DFT results

Task: estimate the MS-B86bl result for silver substituting for magnesium in Ni₄MgSb (space group F4̄3m, no. 216) (substituted fraction x = 1/4).
Answer: density of states within about 0.4 eV of the Fermi energy 0.938 states/eV per atom

Q: What does r2SCAN meta-GGA give for BaCuAg2In (space group I4mm)?
A: The formation energy per atom is -0.17 eV/atom.

Task: estimate the HSE06 hybrid DFT result for MoZrTi₂C₄ (space group R3m, no. 160).
Answer: calculated band gap 0.00 eV

Task: estimate the PBEsol+SOC result for a (110) slab of Ga₂CoRu (space group Fm3̄m, no. 225) (t_film = 4.1 Å).
Answer: density of states within about 0.2 eV of the Fermi energy 1.374 states/eV per atom, largest local magnetic moment (spin contribution) 1.402 μB and largest absolute orbital contribution to an atom's magnetic moment 0.170 μB

Task: estimate the BEEF-vdW result for 2H-SnS₂.
Answer: calculated largest spacing between adjacent energy levels near the Fermi level 1.548 eV and calculated ε(lowest unoccupied) − ε(highest occupied) 1.548 eV
When SnS2 (P-3m1) is measured, the band gap is 2.25 eV (2H polytype, hexagonal layered, single crystal, 300 K, FTIR optical absorption).

Task: estimate the HSE12 result for GaHg₂CuTe₄ (space group I4̄, no. 82).
Answer: calculated largest spacing between adjacent energy levels near the Fermi level 0.898 eV and calculated ε(lowest unoccupied) − ε(highest occupied) 0.898 eV

Task: estimate the PET-OMat-S (machine-learned potential) result for neutral antisite nickel on the ruthenium sublattice in AlNiCoRu (space group I4̄m2, no. 119) (vs. pure elements, 32 atoms/cell).
Answer: formation energy -0.49 eV

Task: estimate the PBEsol+DMFT result for a neutral interstitial hydrogen atom in VZr₂S₄Te₂ (space group Cm, no. 8) (supercell size: 27 atoms).
Answer: largest persistent d-electron local moment in the paramagnet 1.779 μB and max. d-shell μ_inst 2.339 μB